Within LDA, SnTe2 (space group P6_3mc, hexagonal) is found to have a density of states N(E) averaged over approximately E_F ± 0.2 eV of 0.508 states/eV per atom. Within rev-vdW-DF2, Sb2Te3 (space group P-3m1) is found to have a calculated energy band gap of 0.2 eV. In experiments on Sb2Te3 (R-3m), the band gap is 0.28 eV. Within HSE06, LiCN (space group Cc, monoclinic) (external pressure of 0.5 GPa) is found to have a Debye temperature from elastic constants of 340.6 K. Within PBEsol, SrRu2Ga5 (space group Immm, orthorhombic) is found to have a bulk elastic modulus of 78 GPa. Within r2SCAN, TaFe2B4 (space group Immm) (remark: doubtful: it includes the strain energy of another functional's geometry) is found to have an enthalpy of formation of -0.4 eV/atom. Within PET-OMat-S (machine-learned potential), TaZrCoSi2 (space group C2/m) is found to have a bulk elastic modulus of 178 GPa. SnSi2 (space group P6_422, hexagonal) was studied in PBEsol, where its density ρ equals 4.760 g/cc, its average nearest-neighbor distance equals 2.622 Å, its length of lattice vector a equals 5.712 Å, its c lattice constant equals 6.478 Å and its average of the 10 shortest interatomic distances from the Sn site equals 3.108 Å. Within r2SCAN, InB5P3As3 (space group Cm) (+1.5% shear strain between [100] and [010]) is found to have a density of states N(E) averaged over approximately E_F ± 0.4 eV of 0.110 states/eV per atom, a ΔE vs. the undeformed cell of 0.904 meV per atom and a σ_shear of 1.322 GPa. In2Ga2P3Sb (space group Cm, monoclinic) ((010) plane strained biaxially by -3%) was studied in MACE-MPA-0 (machine-learned potential), where its cell volume per atom equals 25 Å³ per atom. Within r2SCAN, Ti2PdAuGa4 (space group Amm2, orthorhombic) is found to have a length of lattice vector a of 6.413 Å, a lattice parameter b of 3.936 Å, a c lattice constant of 10.22 Å, a density ρ of 8.727 g/cc and an average nearest-neighbor distance of 2.556 Å. CdZn4S2Se3 (space group R3m) (-1.2% biaxial strain in the (0001) plane) was studied in PET-OMat-S (machine-learned potential), where its ΔE vs. the undeformed cell equals 2.437 meV per atom and its average in-plane stress (tensile positive) equals -1.417 GPa. Within HSE06+D3, C2H4P4 (space group Cc, monoclinic) (remark: doubtful) is found to have a CBM effective mass of 4.80 m_0.